First-principles data

## trigonal Al₂CaGe₂ (10-11) (No. 164), thickness t = 13.0 Å
DFT (PBE) results
E_surf: 0.87 J m⁻²

## SnGe5Si2 (P3m1), neutral Ge vacancy (site 4 of 5), 32-atom cell, from the pure elements
LAK results
remark: doubtful: it includes the strain energy of another functional's geometry
defect formation energy: 2.83 eV

## cubic InPdLi₂ (No. 216), neutral indium-on-lithium antisite (next to 4 In and 4 Li), cell size N_atoms = 32
DFT (PBE) results
average nearest-neighbor outward relaxation at the defect site: 0.087 Å
displacement d_max of the most displaced host atom: 0.100 Å

## trigonal Mo₇TiN₈ (No. 156), neutral nitrogen-site vacancy (site 3 of 4), cell size N_atoms = 32
DFT (PBE) results
density of states N(E) averaged over approximately E_F ± 0.4 eV: 0.430 states/eV per atom

## tetragonal SnO₂ (100) (No. 137), thickness t = 7.2 Å
RPBE results
computed direct band gap: 0.565 eV
measured: bulk SnO2 (P42/mnm): band gap = 3.5 eV (approximate)

## trigonal Mg₃H₄O₅ (No. 164), neutral magnesium-site vacancy (site 2 of 2), cell size N_atoms = 48
rev-vdW-DF2 results
remark: doubtful: the moment doesn't fit the electron count, so bands are partly filled on this k-mesh
M_tot per cell: 1.89 μ_B
largest local spin magnetic moment μ_spin: 0.260 μ_B

## AlGa, (10-10) film, film thickness ~8 Å, {211}-oriented with respect to the parent cubic axes, In in place of the outermost Al
DFT (PBE) results
work function: 3.94 eV

## hexagonal NbS₂ (No. 194), sheet, 3 layers thick
PBE+D3(BJ) results
computed bandgap: 0.00 eV
measured: bulk NbS2 (2H, P63/mmc): band gap = 0 eV (a metal, no gap)

## rock-salt CsCl (001) (No. 225), thickness t = 10.3 Å
DFT (PBE) results
remark: doubtful: it includes the strain energy of another functional's geometry
E_surf: 0.08 J m⁻²

## monoclinic ZnCd₄MgTe₆ (No. 8), antimony replacing cadmium (site 4 of 4), 1/12 substitution
revPBE results
remark: doubtful: it includes the strain energy of another functional's geometry
substitution energy: 2.01 eV

## MgCd3Zn2S6 (P1), neutral S-on-Cd antisite (site 3 of 3), 24-atom cell, from the pure elements
PBE+D3(BJ) results
remark: doubtful: it includes the strain energy of another functional's geometry
defect formation energy: 3.28 eV

## orthorhombic CoFeB (010) (No. 46), thickness t = 5.0 Å
DFT (PBEsol) results
work function: 3.97 eV

## tetragonal Hf₂LaNaO₆ (No. 121)
MACE-MPA-0+D3(BJ) (machine-learned potential) results
cell volume per atom: 13.2 Å³/atom

## orthorhombic Ga₂NAs (100) (No. 31), thickness t = 3.6 Å
DFT (PBEsol) results
E_surf: 0.53 J m⁻²

## cubic InTe (No. 225)
revPBE results
computed bandgap: 0.00 eV
measured: InTe (tetragonal TlSe-type, I4/mcm): band gap = 0.4 eV (77 K, scanning tunnelling spectroscopy)

## Ge3SiO8 (P2/m), neutral Ge vacancy (site 1 of 2), 48-atom cell
DFT-LDA results
remark: doubtful: the moment doesn't fit the electron count, so bands are partly filled on this k-mesh
computed width of the largest electronic gap close to E_F: 1.869 eV
computed gap between the highest occupied and lowest unoccupied levels: 0.000 eV